First-principles data

umangite (Cu₃Se₂), +1% biaxial strain in the (001) plane by r2SCAN meta-GGA → volume per atom 17.5 Å³/atom [experimental value: unstrained Cu3Se2 (P-421m): volume = 17.54 Å³/atom (diffraction)]
ordered Hf₀.₅Zr₀.₅SiO₄ (I4̄m2), +1.5% biaxial strain in the (001) plane by SevenNet-l3i5 (machine-learned potential) → volume per atom 11.4 Å³/atom
PtPdNi₂Si₄ (Pm), +2.4% biaxial strain in the (001) plane by r2SCAN meta-GGA → volume per atom 13.7 Å³/atom
ordered Hf₀.₅Zr₀.₅Se₁.₅Te₀.₅ (P3m1), -0.5% biaxial strain in the (0001) plane by r2SCAN+D3(BJ) → volume per atom 26.4 Å³/atom
ordered Ge₀.₁₂₅Sn₀.₈₇₅ (P4̄3m) by SCAN → volume per atom 33.6 Å³/atom
HfW2Mo3N6 (P-3m1) by PET-OMAD-S (machine-learned potential) → volume per atom 10.1 Å³/atom
PdNiGeSi (Pmn2₁) by r2SCAN meta-GGA → volume per atom 14.1 Å³/atom
SbTaC₂ (R3m) by r2SCAN+rVV10 → volume per atom 18.7 Å³/atom
NbCoAl2 (I-4m2) by PET-OMat-S (machine-learned potential) → volume per atom 14.6 Å³/atom
hcp cadmium by DFT (PBE) → volume per atom 22.9 Å³/atom [experimental value: volume = 21.59 Å³/atom (diffraction)]
gamma-titanium monohydride (P4₂/mmc), -1.5% biaxial strain in the (001) plane by DFT (PBEsol) → volume per atom 9.5 Å³/atom
ordered ScGa₀.₅Al₀.₅O₃ (P6̄m2), -1.6% uniaxial strain along [0001] by SevenNet-l3i5 (machine-learned potential) → volume per atom 10.9 Å³/atom
PtNiSn2 (P-3m1) by vdW-DF → volume per atom 20.4 Å³/atom
Ag₂NiSn (Pm), +2.4% biaxial strain in the (001) plane by DFT (PBE) → volume per atom 17.9 Å³/atom
Mg₂HgS₂Se (P3m1) by DFT (PBEsol) → volume per atom 24.6 Å³/atom
Zr₂CN (P4/mmm) by PET-MAD-S 1.6 (machine-learned potential) → volume per atom 12.6 Å³/atom
MnFe₂ (P3̄m1), -1.5% biaxial strain in the (10-10) plane by MEAM (force field) → volume per atom 11.7 Å³/atom
Pb₃Se₂Te (C2/c) by r2SCAN meta-GGA → volume per atom 31.3 Å³/atom
ordered Sn₀.₅Ge₀.₅O₂ (Cmmm), +2% uniaxial strain along [001] by DFT-LDA → volume per atom 10.6 Å³/atom
Na2OsO4 (P-62m), -2.4% biaxial strain in the (0001) plane by DFT (PBE) → volume per atom 11.9 Å³/atom
Cd₅MgS₅Se (P3m1), at 0.5 GPa by MACE-MPA-0 (machine-learned potential) → volume per atom 26.2 Å³/atom
La2TiO5 (Pnma), -3% uniaxial strain along [100] by PET-OMat-S (machine-learned potential) → volume per atom 15.5 Å³/atom [experimental value: unstrained La2TiO5 (Pnma): volume = 15.46 Å³/atom (293 K, diffraction)]
Mg₁₀TlGa (C2) by SevenNet-l3i5 (machine-learned potential) → volume per atom 22.5 Å³/atom
SnZrS₂Te₂ (P6̄m2) by optB88-vdW → volume per atom 27.2 Å³/atom
ordered GaP₀.₈As₀.₂ (R3m), at 2 GPa by GFN1-xTB (tight binding) → volume per atom 22.1 Å³/atom
TaNbN2 (P-6) by DFT (PBE) → volume per atom 11.5 Å³/atom
VNbS4 (Cmmm) by DFT (PBE) → volume per atom 19.2 Å³/atom
Ru₂CuAl₆ (C2/m), at 10 GPa by DFT (PBE) → volume per atom 13.3 Å³/atom
B1 cadmium selenide, started as rocksalt by r2SCAN+D3(BJ) → volume per atom 22.5 Å³/atom [experimental value: CdSe (P63mc): volume = 28.05 Å³/atom (diffraction)]
Ga₂AlN₃ (P3m1) by DFT (PBEsol) → volume per atom 11.1 Å³/atom
Be3MgS2Te2 (R3m) by r2SCAN meta-GGA → volume per atom 20.6 Å³/atom
CsCl-type ruthenium aluminide by DFT (PBEsol) → volume per atom 13.2 Å³/atom [experimental value: volume = 13.39 Å³/atom (diffraction)]